First-principles data

[DFT-r2SCAN] Ni9 S4 Te2 in P321: V/N = 15 Å3/atom
[DFT-r2SCAN] Ga2 H4 K3 Mn1 O10 in P1: incompressibility = 28 GPa
[DFT-r2SCAN] Si2 Tc1 in I4/mmm: incompressibility = 224 GPa
[DFT-r2SCAN] Ac1 Ni1 O3 in Pm-3m: magnetic moment = 0.2 Bohr magnetons per atom
[the relaxation of a second structure type (r2SCAN+rVV10)] LiBr in F-43m: calculated Kohn–Sham gap of the NaCl-type polymorph relative to the original structure = 0.31 eV, volume change on transformation to the rock-salt structure = -17.8 %
[r2SCAN+U] O5 Ru2 V1 in Pm: site magnetic moment (max.) = 1.38 μ_B, μ_0M_s = 0.00 T, magnitude of the spin polarization at the Fermi level = 0.00 %
[DFT-r2SCAN] O12 Tc3 Ti1 in Im-3m: ΔEf = -1.6 eV/atom
[PET-OMat, harmonic, on a structure that the potential relaxed and DFT didn't] Cu3 O3 Sr1 in Cmmm: minimum optical mode frequency at Γ from a machine-learning force field (MLFF, imaginary modes negative) = 9 cm-1, highest Γ-point phonon frequency without LO-TO splitting (machine-learning potential) = 588 cm-1, minimum phonon frequency over cell-doubling q-points with a machine-learned interatomic potential (negative values denote imaginary frequencies) = 4 cm-1, most negative phonon frequency (MLIP, 0 if no imaginary modes) = 0 cm-1, highest phonon frequency from a machine-learned interatomic potential = 588 cm-1, average vibrational frequency calculated with a machine-learned force field = 242 cm-1
[r2SCAN+rVV10] Bi1 O6 Sc3 in P2₁2₁2₁: mass per unit volume = 5.79 g cm⁻³, decomposition energy ΔEd (compound minus competing phases) = 46 meV per atom, cohesion energy = 6.45 eV/atom
[DFT-r2SCAN] Al1 B1 Be1 N6 Si2 Zn1 in P1: mass per unit volume = 3.97 g cm⁻³, decomposition energy ΔEd (compound minus competing phases) = 100 meV per atom, cohesion energy = 5.62 eV/atom
[DFT-r2SCAN] Al1 Mo3 O6 in R32: magnetic moment = 0.0 Bohr magnetons per atom
[DFT-r2SCAN] Ca1 Ni4 Si4(3 1 0) in I4/m, spin polarisation off: surface energy = 1.4 J/m²
[r2SCAN+rVV10] Co1 Si1 Te4 in P2₁: magnetic moment = 0.0 Bohr magnetons per atom
[DFT-r2SCAN] Fe7CoRh6 in R-3, (3-2-12) surface: electron work function = 4.7 eV
[DFT-r2SCAN] trihafnium tetranitride in C2/m, spin polarisation off: V/N = 13 Å3/atom; vs measured: Hf3N4 (I-43d): volume 10.75 Å³/atom (diffraction)
[DFT-r2SCAN] Nb6Mn6ZnGaSi4 in Pmm2, (131) surface: surface energy = 2.0 J/m²
[DFT-r2SCAN] C2 Ta5 Zr1 in P2₁/m, spin polarisation off: mass per unit volume = 13.78 g cm⁻³, cohesion energy = 8.05 eV/atom, total density of states (TDOS) at EF = 0.512 per eV per atom
[DFT-r2SCAN] B3 Nb2 Rh2 in P6₃/mmc (remark: the magnetic order is undecided): site magnetic moment (max.) = 0.14 μ_B, μ_0M_s = 0.08 T, magnitude of the spin polarization at the Fermi level = 35 %, min(E_non-FM) − EFM = 1 meV per magnetic atom
[DFT-r2SCAN] Al1 B2 Fe1 Rh4 Ti2 in P4/mbm: V/N = 12 Å3/atom
[DFT-HSE06] rock-salt manganous oxide: calculated smallest direct gap = 3.61 eV, mass per unit volume = 5.43 g cm⁻³, decomposition energy ΔEd (compound minus competing phases) = 27 meV per atom; vs measured: density 5.365 g/cm³ (rock salt, 298 K, X-ray)
[DFT-r2SCAN] Ba1 Cr1 H6 Ru1 in Cc: V/N = 11 Å3/atom
[DFT-r2SCAN] Co1 Ru1 S4 in P2₁/c: site magnetic moment (max.) = 1.15 μ_B, μ_0M_s = 0.13 T, magnitude of the spin polarization at the Fermi level = 100 %, min(E_non-FM) − EFM = 26 meV per magnetic atom
[r2SCAN+rVV10] Al1 O6 Sn1 Ta1 in P2₁: mass per unit volume = 7.36 g cm⁻³, decomposition energy ΔEd (compound minus competing phases) = 19 meV per atom, cohesion energy = 6.44 eV/atom
[r2SCAN+U] manganous fluoride in R-3m: V/N = 14 Å3/atom; vs measured: MnF2 (P42/mnm): volume 13.10 Å³/atom (diffraction)
[the RPA on the volume (on r2SCAN's orbitals)] PdAu2 in Immm: V0 (RPA) = 16.34 Å3/atom
[DFT-r2SCAN] W2Ga in Cmcm: calculated bandgap energy = 0.0 eV
[DFT-r2SCAN] Mo1 N2 Ti1 in P6₃/mmc: incompressibility = 323 GPa
[DFT-r2SCAN] cadmium germanium diarsenide in P-4m2: V/N = 25 Å3/atom
[DFT-r2SCAN] Ba2NiAs2 in Cmcm: V/N = 27 Å3/atom
[DFT-r2SCAN] Al2 Hf1 Nd1 in Cmcm: ΔEf = -0.3 eV/atom
[DFT-HSE06] MgBe3SiB3P3O18 in P-6c2: calculated smallest direct gap = 7.67 eV, mass per unit volume = 2.83 g cm⁻³, decomposition energy ΔEd (compound minus competing phases) = 72 meV per atom
[DFT-r2SCAN] Fe5 Ga6 Pd1(1 1 2) in Immm: surface energy = 1.3 J/m²